DFT results

HfZrNbN3 in I4mm, tetragonal, +2% biaxial strain in the (001) plane
functional: PET-MAD-S 1.6 (machine-learned potential)
volume: 12.0 Å³ per atom

SnGeBiSb3Te8 in Pm, monoclinic
functional: PET-OMat-S (machine-learned potential)
volume: 32.1 Å³ per atom

SiGe in P63mc, -1.5% biaxial strain in the (11-20) plane
functional: Tersoff (force field)
volume: 20.8 Å³ per atom

NiCu2Al in R-3m, +1.5% uniaxial strain along [0001]
functional: vdW-DF-cx
volume: 12.2 Å³ per atom

GaBAsP in R3m, rhombohedral, +0.75% uniaxial strain along [1-100]
functional: r2SCAN+rVV10
volume: 16.9 Å³ per atom

Sr2TiSnO6 in I4/m, tetragonal
functional: SevenNet-0 (machine-learned potential)
volume: 13.0 Å³ per atom

La2MnFeO6 in Fm-3m
functional: PET-OMat-S (machine-learned potential)
volume: 12.1 Å³ per atom

LaLuAl2O6 in I-42m, tetragonal, +1.5% biaxial strain in the (001) plane
functional: PBE
volume: 10.8 Å³ per atom

GeSi2N4 in Pm, monoclinic, -3% uniaxial strain along [001]
functional: PBE
volume: 11.2 Å³ per atom

TaGe in I-4m2
functional: PBE+SOC
volume: 18.1 Å³ per atom

MgZn2PAs in P3m1
functional: PET-MAD-S 1.6 (machine-learned potential)
volume: 18.2 Å³ per atom

CaSrNF in R3m, rhombohedral, +1% biaxial strain in the (0001) plane
functional: vdW-DF-cx
volume: 17.2 Å³ per atom

CsCl-type TiRu, at 4.5 GPa
functional: PBE
volume: 14.4 Å³ per atom
experiment: TiRu (Pm-3m) at ambient pressure: volume = 14.42 Å³/atom (diffraction)

PbSnCdSe3 in I4mm
functional: PBEsol
volume: 25.9 Å³ per atom

In4PSb3 in P-4m2, tetragonal
functional: PBEsol
volume: 32.2 Å³ per atom

MgCdSn2O4 in P3m1, trigonal
functional: PBEsol
volume: 16.2 Å³ per atom

MgZnO2 in P4/mmm, tetragonal
functional: PBEsol
volume: 9.6 Å³ per atom

SrTiO3 in Pm-3m, cubic, at 20 GPa
functional: optB88-vdW
volume: 11.1 Å³ per atom
experiment: SrTiO3 (Pm-3m) at ambient pressure: volume = 11.91 Å³/atom (diffraction)

SmMnCu4In in Pnma, orthorhombic
functional: PBE
volume: 16.4 Å³ per atom

HfZrO4 in Cmmm, orthorhombic, +1% uniaxial strain along [001]
functional: LAK
volume: 12.9 Å³ per atom

Ba4PbO5 in I4/mmm, tetragonal
functional: SevenNet-0+D3(BJ) (machine-learned potential)
volume: 20.8 Å³ per atom

PbCdI4 in P3m1, trigonal
functional: PBE+D3(BJ)
volume: 38.4 Å³ per atom

Pd4GeSi in C2/m, -3.6% biaxial strain in the (001) plane
functional: MACE-MPA-0 (machine-learned potential)
remark: doubtful
volume: 15.8 Å³ per atom

YbTlSSe in R3m
functional: PBE
remark: doubtful
volume: 26.2 Å³ per atom